Simulation summary

Compound; Space group; Case; Functional; Remark; Result; experimental value
tetragonal molybdenum dioxide; -; -3% strain applied along the [110] axis; PW91; -; "D(E) averaged from about 0.2 eV below to about 0.2 eV above EF 0.435 states/eV per atom; spin polarization P close to the Fermi level 28.02 %; highest spin magnetic moment among all atomic sites 1.733 μB"; -
W3Mo2C5; Cm; -; SevenNet-0 (machine-learned potential); -; E_f -0.1 eV per atom; -
YScAl2N4; P2/m; -; LDA; -; "directional harmonic mean hole mass ⟨1/mh*⟩⁻¹ 0.472 m_0; arithmetic mean of the Voigt and Reuss shear moduli 137.0 GPa; isotropic Young's modulus in the Voigt–Reuss–Hill (VRH) scheme 342.0 GPa"; -
WMoAl10; P312; -2% biaxial strain in the (0001) plane; EAM (force field); -; volume per atom 17 Å^3/atom; -
VSnSe4; P3m1; -; LDA; -; magnetic moment 0.2 μB per atom; -
LiCrAsBr; P3m1; -; PBE; -; volume per atom 20 Å^3/atom; -
InNbS4; P-6m2; -; PBE+D3(BJ); -; "ρ 4.638 g/cm^3; average nearest-neighbor distance ⟨dNN⟩ 2.544 Å; cell length a 3.400 Å; c 12.02 Å; ⟨d⟩ from the In site to its 6 NNs 2.599 Å"; -
FeHI; P63/mmc; -; PBEsol; not the ground state; lowest Γ-point phonon frequency excluding acoustic modes (imaginary reported as negative) -230.3 cm⁻¹; -
InAlPSb; P3m1; -; LDA; -; volume per atom 27 Å^3/atom; -
Pb2RuSnO6; P4/mmm; -; PBEsol; doubtful; "D(E) averaged from about 0.2 eV below to about 0.2 eV above EF 0.357 states/eV per atom; highest spin magnetic moment among all atomic sites 0.788 μB"; -
In2ScAl2N5; R3m; -; PET-OMat-S (machine-learned potential); -; E_f -0.8 eV per atom; -
HfSiN2O; Cc; -; HSE06@PBE; -; computed VBM–CBM gap 5.0 eV; -
SnZnO2; P4mm; external pressure of 1 GPa; SevenNet-l3i5+D3(BJ) (machine-learned potential); -; volume per atom 15 Å^3/atom; -
YGaAlN3; P21; uniaxial ε_[010] = +2.4%, ε⊥ = 0; HSE06@PBE; -; computed VBM–CBM gap 3.9 eV; -
wurtzite gallium nitride; -; -; GFN1-xTB (tight binding); without LO-TO splitting; highest-frequency Γ mode without LO–TO splitting 461 cm⁻¹; highest zone-centre phonon 692 cm⁻¹ (300 K, inelastic x-ray scattering)
ilmenite-type ZnSiO3; R-3; -; r²SCAN; doubtful: it includes the strain energy of another functional's geometry; relative energy E_rel (reference: Ibam structure) 70.07 meV per atom; -
V6FePt; Pm-3; -; SevenNet-l3i5 (machine-learned potential); -; volume per atom 13 Å^3/atom; -
ordered Ta0.5Nb0.5P; P3m1; -; PBEsol; -; "ρ 7.413 g/cm^3; average nearest-neighbor distance ⟨dNN⟩ 2.401 Å; cell length a 3.353 Å; c 7.726 Å; ⟨d⟩ from the P site to its 4 NNs 2.420 Å"; -
palladium(II) selenide; P42/m; +3% isotropic strain within the (001) plane; PBE; -; "strain energy 13.30 meV per atom; mean in-plane stress (negative in compression) 3.339 GPa"; -
calcite calcium carbonate; R-3c; -; HSE06@PBE; -; computed VBM–CBM gap 7.2 eV; -
CoTi; Pm-3m; in the CoFe lattice; PBE; without LO-TO splitting; highest-frequency Γ mode without LO–TO splitting 288 cm⁻¹; -
CsCl-type ruthenium aluminide; -; -4.5% strain applied along the [001] axis; PBEsol; -; "ρ 8.197 g/cm^3; average nearest-neighbor distance ⟨dNN⟩ 2.566 Å; minimum distance from Ru to its nearest neighbors 2.566 Å; longest Ru–X distance (X = first-shell neighbor) 2.566 Å; mean lateral strain ε_lat 1.509 %"; unstrained RuAl (CsCl type (B2), Pm-3m): density 7.87 g/cm³ (theoretical density)
ceria (CeO2); -; -; PBEsol; -; "arithmetic mean of the Voigt and Reuss shear moduli 79.36 GPa; isotropic Young's modulus in the Voigt–Reuss–Hill (VRH) scheme 209.4 GPa; C11 355.8 GPa; C12 111.6 GPa; C44 59.08 GPa"; shear modulus 82.7 GPa (cubic fluorite, ceramic, ultrasonic shear sound speed and XRD density), Young's modulus 249 GPa (fluorite, polycrystal, 298 K), C11 403 GPa (Brillouin scattering), C12 105 GPa (Brillouin scattering), C44 60 GPa (Brillouin scattering)
zinc metastannate; P2/c; -; PBE; -; lowest Γ-point phonon frequency excluding acoustic modes (imaginary reported as negative) 39.63 cm⁻¹; -